Computed values

tetragonal Sb₃Ga₂N₅ (space group I4̄m2) / optPBE-vdW / mean atomic volume: 16 Å³/atom
tetragonal Al₅P₂As₃ (space group I4̄m2), at 1 GPa / PET-MAD-S 1.6 (machine-learned potential) / mean atomic volume: 22 Å³/atom
C13H9NSe (space group P212121) / rVV10 / mean atomic volume: 10 Å³/atom; vs observed: volume 10.91 Å³/atom (163 K, diffraction)
wolframite-type ScTaO4 (space group P2/c) / hybrid DFT (HSE06) / mean atomic volume: 12 Å³/atom
orthorhombic Sc₃SiS₂ (space group Immm), +1% biaxial strain in the (001) plane / DFT (PBEsol) / mean atomic volume: 18 Å³/atom
tetragonal AuAlS₂ (space group I4̄2d) / DFT (LDA) / mean atomic volume: 20 Å³/atom
LiNbIrTl (space group F-43m) / PET-OMAD-S (machine-learned potential) / mean atomic volume: 16 Å³/atom
orthorhombic Sr₃ZrTiRuO₉ (space group Amm2) / DFT (r2SCAN) / mean atomic volume: 13 Å³/atom
orthorhombic Ga₄Al₃N₃As₄ (space group Imm2) / DFT (PBEsol) / mean atomic volume: 17 Å³/atom
rhombohedral MnGeTe₃ (space group R3̄), spins alternating (10-10) planes / rev-vdW-DF2 / mean atomic volume: 27 Å³/atom
Hf2TaSe6 (space group R-3), +0.8% biaxial strain in the (0001) plane / r2SCAN+D3(BJ) / mean atomic volume: 24 Å³/atom
MnFeAu4Pd3 (space group P-1), P-1 order with 100% unlike pairs / PET-OMat-S (machine-learned potential) / mean atomic volume: 16 Å³/atom